1. PtCo7Ge7Si (Cm): DFT-PBEsol lattice constant a 12.06 Å, length of lattice vector b 6.444 Å, lattice parameter c 5.337 Å, mass per unit volume 9.158 g/cc, ⟨dNN⟩ 2.316 Å, lattice angle β of the conventional cell 90.41 °
2. 2H-WSSe (P63mc), +2% biaxial strain in the (0001) plane: r²SCAN+D3(BJ) min. optical phonon freq. at Γ (imag. as negative) 23.63 cm-1
3. Ti2ScAlO6 (P4/mmm): DFT-PBEsol magnetic moment 0.20 μB/atom
4. Be₄Se₃S (P4̄3m), (111)-plane biaxial strain: -3%, cell clamped out of plane: DFT (LDA) E_strained − E_unstrained 22.35 meV per atom, average of the two in-plane principal stresses (tension taken as positive) -8.144 GPa
5. Ni₄SnSi₃ (nickel tin silicide) (R3): DFT-r2SCAN mean density of states in a window of roughly ±0.2 eV centred on EF 0.383 states/eV per atom
6. Lu₂Pd₂Sn intermetallic (P4/mbm): PET-OMat-S (machine-learned potential) GH 36.77 GPa, VRH-averaged elastic modulus E 97.25 GPa, C11 132.8 GPa, C12 73.05 GPa, C13 70.60 GPa, C33 127.9 GPa
7. NiFe₃O₆ (nickel iron oxide) (R3): DFT-r2SCAN mean density of states in a window of roughly ±0.2 eV centred on EF 0.367 states/eV per atom, spin polarization near EF 14.32 %, max. atomic spin moment ms 3.574 μB
8. Y3Sc2InN6 (Cm), -2% biaxial strain in the (001) plane: SevenNet-l3i5 (machine-learned potential) E_strained − E_unstrained 11.76 meV per atom, average of the two in-plane principal stresses (tension taken as positive) -7.127 GPa
9. ScMo2Cr (P2/m): DFT-PBE volume 15.8 A^3/atom
10. Zn₂SeTe (P3m1): DFT-PBEsol volume 25.0 A^3/atom
11. HfRuTi2O8 (C2/m), on the lattice of HfZrTi2O8: DFT-PBEsol computed band gap 0.00 eV
12. hexagonal Ni₂In, 10 GPa: MACE-MPA-0 (machine-learned potential) volume 13.2 A^3/atom [experimental value: Ni2In (P63/mmc) at ambient pressure: volume 12.97 Å³/atom (diffraction)]
13. Cu₂ZnHfS₄ (copper zinc hafnium sulfide) (I4̄), -1% uniaxial deformation along [110]: PET-OMAD-S (machine-learned potential) volume 19.2 A^3/atom
14. MgScS2I (I-4m2): DFT-PBE formation energy -1.35 eV per atom
15. zinc-blende SiGe: HSE06@PBE computed minimum vertical band gap 2.142 eV
16. Fe2PtNi (Pmm2): DFT (LDA) mean density of states in a window of roughly ±0.2 eV centred on EF 0.990 states/eV per atom, average band velocity magnitude at EF 2.674 10⁵ m/s, spin polarization near EF -24.80 %, max. atomic spin moment ms 2.524 μB
17. Sr₂WTeO₈ (I4̄): SevenNet-0 (machine-learned potential) bulk modulus 62 GPa
18. LaYAl₂O₆ (lanthanum yttrium aluminum oxide) (I4̄2m): revTPSS (remark: doubtful: it includes the strain energy of another functional's geometry) formation energy -3.39 eV per atom
19. K4Na4SiGe3As8 (C2), -2.4% biaxial strain in the (001) plane: DFT-PBE lattice constant a 9.202 Å, length of lattice vector b 12.62 Å, lattice parameter c 9.741 Å, mass per unit volume 3.214 g/cc, ⟨dNN⟩ 2.737 Å, shortest As nearest-neighbour distance 2.398 Å
20. Pt₂Ga₃ intermetallic (P3̄m1): AM05 formation energy -0.60 eV per atom
21. ZrSi₂O₆ (C222), +2.4% (001) biaxial strain: rigid-ion Morse (force field) E_strained − E_unstrained 5.237 meV per atom, average of the two in-plane principal stresses (tension taken as positive) 1.971 GPa
22. layered perovskite SRO214, -1.6% (001) biaxial strain: DFT-PBE mean density of states in a window of roughly ±0.2 eV centred on EF 0.443 states/eV per atom, spin polarization near EF 8.35 %, max. atomic spin moment ms 0.140 μB, E_strained − E_unstrained 7.441 meV per atom, average of the two in-plane principal stresses (tension taken as positive) -5.568 GPa
23. CaHfNi2C2 (P-4m2), -2% biaxial strain in the (001) plane: DFT (LDA) lattice constant a 3.458 Å, lattice parameter c 6.639 Å, mass per unit volume 7.531 g/cc, ⟨dNN⟩ 1.954 Å, shortest C nearest-neighbour distance 1.731 Å, distance from carbon to the furthest atom in its first coordination sphere 1.731 Å
24. GST-124, ultrathin sheet: DFT-HSE06 (remark: doubtful) electron affinity χ 4.63 eV
25. germanium(II) sulfide, ultrathin sheet: HSE06@PBE computed band gap 1.72 eV
26. Cs₃LuCl₃Br₃ (R3m), 1.5 GPa: DFT-PBEsol conduction-band effective mass 0.39 m_0
27. GaSc₂N₃ (gallium scandium nitride) (P3m1): r²SCAN0 computed minimum vertical band gap 4.261 eV
28. Si₃Ge₅ (Cm): MS2 computed band gap 0.56 eV
29. MoSeTe, ultrathin sheet, ΔL/L0 = +2.4% along the in-plane direction orthogonal to a shortest lattice vector, other dimensions clamped: PET-OMAD-S (machine-learned potential) E_strained − E_unstrained 5.375 meV per atom, in-plane uniaxial stress (+ tensile, − compressive) 2.125 N/m
30. strontium aluminum niobate (P4/mmm): DFT-PBE (remark: doubtful) hole eff. mass (directional harmonic avg.) 1.284 m_0
31. CoAl₃ intermetallic (P4/mmm), +0.8% (001) biaxial strain: MEAM (force field) min. optical phonon freq. at Γ (imag. as negative) 127.7 cm-1
32. Fe₃NiP₄ (iron nickel phosphide) (Pm): rSCAN mean density of states in a window of roughly ±0.2 eV centred on EF 0.311 states/eV per atom